Calculated properties

CaSnSeO6 (space group P312) | PBEsol+D3 | formation energy -1.52 eV/atom
L12 TaCo3 (space group Pm-3m), +1.5% biaxial strain in the (001) plane, other dimensions held | r²SCAN | density of states within about 0.2 eV of the Fermi level 0.721 states/eV per atom | mean Fermi velocity 2.872 10⁵ m/s | energy relative to the unstrained cell 9.797 meV/atom | mean in-plane stress, positive in tension 8.584 GPa
TiNb₂Ta₂N₅ (space group P3m1) | PET-OMAD-S (machine-learned potential) | formation energy -1.43 eV/atom
CdHfO3 (space group R-3) | SevenNet-0 (machine-learned potential) | formation energy -2.56 eV/atom
MgSnCu₄ (space group F4̄3m) | HSE06 | theoretical band gap 0.00 eV
SrPbHf₂S₂O₄ (space group Cm) | PBEsol | static dielectric constant 47.1
HfPdGa (space group P6̄m2) | PET-OMat-S (machine-learned potential) | bulk modulus 125 GPa
ZrNi₂Si₂ (space group I4/mmm), (001) in-plane biaxial strain of +2.4%, no out-of-plane cell relaxation | r²SCAN (remark: without LO-TO splitting) | highest zone-center phonon frequency 455 cm-1
Zr₂P₂S (space group I4/mmm) | PET-MAD-S 1.6 (machine-learned potential) | volume 30.9 Å³/atom
Sn₃Si₄Ge₂C₃ (space group Cm) | r²SCAN | density 4.858 g/cm³ | mean distance to the nearest neighbour 2.122 Å | lattice constant a 6.451 Å | lattice constant b 11.17 Å | lattice constant c 6.527 Å | β of the conventional cell 109.2 °
AuAsO2 (space group P21/m), -1.6% biaxial strain in the (001) plane | DD-RSH-CAM | theoretical smallest direct gap 3.126 eV
LaPt4Ag (space group P-6m2) | HSE06 | density of states within about 0.2 eV of the Fermi level 0.398 states/eV per atom
Sc₃HfZr₂P₆ (space group C2/m) | HSE06 | formation energy -1.62 eV/atom
Au₉InSb₂ (space group P3̄m1) | MACE-MPA-0 (machine-learned potential) (remark: without LO-TO splitting) | highest zone-center phonon frequency 121 cm-1
TiRuAl₂ (space group Fm3̄m) | N12 (remark: without LO-TO splitting) | highest zone-center phonon frequency 387 cm-1
BaLu₂As₂ (space group I4/mmm) | r²SCAN | phonon-limited resistivity at 300 K 91.3 μΩ cm
LaRh2P2 (space group I4/mmm) | LDA | volume 16.7 Å³/atom
c-Zr₃N₄ (space group I4̄3d) | Hartree-Fock | volume 11.7 Å³/atom; vs experiment: volume = 10.94 Å³/atom (diffraction)
Sn₃TaC (space group Pm3̄m) | PBEsol | density of states within about 0.2 eV of the Fermi level 0.857 states/eV per atom
CdSn₂ZnO₄ (space group Pm) | r²SCAN | volume 15.5 Å³/atom
CuAu-I-type MnPd, under biaxial strain of +0.5% in the (001) plane | PBEsol | density of states within about 0.4 eV of the Fermi level 0.526 states/eV per atom | highest zone-centre vibration of the computed cell 223.4 cm⁻¹ | largest spin moment on one atom 3.726 μB | energy relative to the unstrained cell 0.329 meV/atom | mean in-plane stress, positive in tension 0.794 GPa; vs experiment: unstrained MnPd (CuAuI type, P4/mmm): ordered moment = 4.4 μB (for Mn, 298 K, neutron diffraction)
ZnAlAsS (space group R3m) | PBEsol | mean electron effective mass 0.16 m_e
GeC (space group P4₂/mnm) | PBEsol | theoretical band gap 2.09 eV
CuHg₂GaSeS₃ (space group P1) | r²SCAN | formation energy -0.46 eV/atom